Calculated properties

L12-ordered CoPt3 / PBEsol / net magnetic moment: 0.74 μB/atom; vs experiment: saturation moment per atom 0.61 μB
CoPd5 in Cmmm / LDA (VWN) / net magnetic moment: 0.62 μB/atom
rhenium oxytetrafluoride in C2/c, No. 15 / rVV10 / net magnetic moment: 0.17 μB/atom
IrNi7 in Fm-3m, No. 225 / PBEsol+SOC / net magnetic moment: 0.48 μB/atom
Pd9Ni2Au in P4/mmm, No. 123, at a pressure of 3 GPa / mBEEF / net magnetic moment: 0.39 μB/atom
HfRuFeGe in F-43m, No. 216, at the lattice parameters of TiRuFeGe / PBEsol / net magnetic moment: 0.00 μB/atom
ZrCrIr6 in P4/mmm, No. 123 / PBEsol / net magnetic moment: 0.08 μB/atom
iron monophosphide in I4/mmm, No. 139 / r²SCAN+SOC / net magnetic moment: 0.00 μB/atom
FeCo3Al4 in P4/mmm, No. 123 / PBEsol+SOC / net magnetic moment: 0.03 μB/atom
Ti3Mn5Co3Zn in P3m1, No. 156 / r2SCAN (remark: doubtful) / net magnetic moment: 0.20 μB/atom
CsRbIrCl4Br2 in I-4m2, No. 119 / optB88-vdW (remark: doubtful: the smearing may have much effect on the result) / net magnetic moment: 0.00 μB/atom
Sc6ZrTi in Pmm2, No. 25 / SOGGA11 / net magnetic moment: 0.11 μB/atom
Co3Pb2Al in I4/mmm, No. 139, at the lattice parameters of Co3Ga2Al / PBEsol / net magnetic moment: 0.00 μB/atom
inverse Heusler Mn2CoGe in F-43m, +3.6% uniaxial strain along [110], other dimensions held / PBEsol (remark: doubtful) / net magnetic moment: 0.75 μB/atom; vs experiment: unstrained Mn2CoGe (F-43m): saturation moment per atom 0.7475 μB (polycrystal, 5 K, SQUID)
iron(III) iodide in R-3, No. 148 / r2SCAN / net magnetic moment: 1.25 μB/atom
RbB2VO6 in Pmn21 / r2SCAN / net magnetic moment: 0.00 μB/atom